Calculated properties

r2SCAN run on SrMg2N2 [P-3m1] finished: volume = 14.3 Å³ per atom
r2SCAN0 run on triclinic La2Si3O9 [P-1, triclinic] finished: volume = 15.2 Å³ per atom
r2SCAN run on tetragonal terbium magnesium germanide (Tb2MgGe2) [P4/mbm, tetragonal] finished: volume = 22.4 Å³ per atom
r2SCAN run on rhombohedral magnesium gallium oxide (MgGa10O16) [R3m, rhombohedral] finished: volume = 10.4 Å³ per atom
PBE0 run on MgHfO3 [R-3] finished: volume = 11.5 Å³ per atom
r2SCAN+rVV10 run on rhombohedral sodium zinc arsenide (NaZn4As3) [R-3m, rhombohedral] finished: volume = 19.9 Å³ per atom [observed: volume = 20.61 Å³/atom (200 K, diffraction)]
HSE06 run on alpha-sodium disilicate finished: volume = 13.6 Å³ per atom [observed: Na2Si2O5 (P21/c): volume = 13.64 Å³/atom (diffraction)]
r2SCAN run on orthorhombic In2CdGeN4 [Pmn21, orthorhombic] finished: volume = 14.4 Å³ per atom
rev-vdW-DF2 run on monoclinic Rh7Pt2 intermetallic [C2/m, monoclinic] finished: volume = 14.2 Å³ per atom
r2SCAN run on cubic Lu2AuHg intermetallic [Fm-3m, cubic] finished: volume = 22.6 Å³ per atom
r2SCAN run on tetragonal HfAg intermetallic [P4/nmm, tetragonal] finished: volume = 19.3 Å³ per atom
r2SCAN run on tetragonal Sc4IrIn3 intermetallic [P4/mmm, tetragonal] finished: volume = 20.9 Å³ per atom
r2SCAN+rVV10 run on monoclinic sodium strontium phosphide (Na2Sr3P4) [P21/c, monoclinic] finished: volume = 24.5 Å³ per atom
r2SCAN+rVV10 run on WRu2 [I41/amd] finished: volume = 14.2 Å³ per atom
r2SCAN+U run on triclinic zirconium tungsten oxide (ZrWO4) [P-1, triclinic], spin-restricted finished: volume = 11.7 Å³ per atom
r2SCAN+rVV10 run on orthorhombic ruthenium antimonide (RuSb) [Pnma, orthorhombic] finished: volume = 18.3 Å³ per atom [observed: volume = 18.15 Å³/atom (diffraction)]
r2SCAN run on cubic potassium hexafluorogallate [Fm-3m, cubic] finished: volume = 16.4 Å³ per atom [observed: volume = 16.26 Å³/atom (diffraction)]
vdW-DF3-opt2 run on monoclinic Pt5Ag7 intermetallic [Pm, monoclinic] finished: volume = 16.2 Å³ per atom
HSE06 run on orthorhombic tungsten trioxide [Pbcm, orthorhombic] finished: volume = 13.9 Å³ per atom [observed: WO3 (P21/c): volume = 13.24 Å³/atom (diffraction)]
r2SCAN run on cubic Ti2VPd intermetallic [Fm-3m, cubic] finished: volume = 15.4 Å³ per atom
r2SCAN run on trigonal Pt2In3 intermetallic [P-3m1, trigonal] finished: volume = 20.1 Å³ per atom
HSE06 run on rhombohedral ordered Sr0.2Ca0.8O [R-3m, rhombohedral] finished: volume = 14.4 Å³ per atom
r2SCAN run on monoclinic rubidium zinc oxide (Rb2Zn3O4) [C2/c, monoclinic] finished: volume = 15.5 Å³ per atom
r2SCAN run on orthorhombic sodium vanadium oxide (Na2VO3) [Pnma, orthorhombic] finished: volume = 12.1 Å³ per atom
r2SCAN run on orthorhombic calcium praseodymium silicide (CaPrSi3) [Cmcm, orthorhombic] finished: volume = 21.9 Å³ per atom
r2SCAN run on tetragonal Ta2W3Re2 intermetallic [I4/mmm, tetragonal] finished: volume = 16.1 Å³ per atom
r2SCAN+D4 run on tetragonal CdBiO2Br [I4mm, tetragonal] finished: volume = 18.9 Å³ per atom
r2SCAN+rVV10 run on orthorhombic Ba2Pd intermetallic [Pnma, orthorhombic] finished: volume = 36.5 Å³ per atom
r2SCAN+rVV10 run on Bi(SeO3)Cl [P212121] finished: volume = 18.0 Å³ per atom [observed: Bi(SeO3)Cl (Pna21): volume = 18.27 Å³/atom (diffraction)]
r2SCAN run on Ag2BeSnS4 [I-4] finished: volume = 21.2 Å³ per atom
r2SCAN run on YRh4Ga3 [R-3m] finished: volume = 15.1 Å³ per atom
r2SCAN run on Mg2Mn6CN [P4/mmm] finished: volume = 13.3 Å³ per atom